Calculated properties

With DFT (LDA), we obtain for BeZn2Se2Te [P3m1] (remark: doubtful: it includes the strain energy of another functional's geometry) a formation energy of -0.55 eV/atom.
With DFT-HSE06, we obtain for Ti6NbAl5 [Cmmm] a formation energy of -0.37 eV/atom.
Calculations on Nb4CuTe8 [F-43m] with mBEEF (remark: doubtful: it includes the strain energy of another functional's geometry) yield a formation energy of -0.38 eV/atom.
With PBEsol+D3(BJ), we obtain for C22H32Se4 [P-1] (remark: doubtful: it includes the strain energy of another functional's geometry) a formation energy of -0.04 eV/atom.
With DFT-HSE06, we obtain for KAu2AsO4 [I222] a formation energy of -0.85 eV/atom.
Calculations on MnCu2Ga [F-43m] with MACE-MPA-0 (machine-learned potential) yield a formation energy of -0.03 eV/atom.
Calculations on Si2GeC3 [Cm] (Cm atomic arrangement with 50% mixed pairs) with AM05 (remark: doubtful: it includes the strain energy of another functional's geometry) yield a formation energy of -0.03 eV/atom.
With r2SCAN-L, we obtain for Ti3Nb3Ir2 [Pmm2] a formation energy of -0.54 eV/atom.
With r2SCAN-L, we obtain for IrCoSi [P4/nmm] a formation energy of -0.34 eV/atom.
With DFT-r2SCAN, we obtain for Ca2ScBiO6 [R-3] a formation energy of -2.68 eV/atom.
Calculations on CsCl-type IrGa [Pm-3m] with PET-MAD-S 1.6 (machine-learned potential) yield a formation energy of -0.44 eV/atom. In the lab, it shows a formation enthalpy of -86.6 kJ/mol (298 K, direct synthesis calorimetry).
With MS-PBEl, we obtain for LaNiNb2O7Cl [P4/mmm] (remark: doubtful: it includes the strain energy of another functional's geometry) a formation energy of -2.38 eV/atom.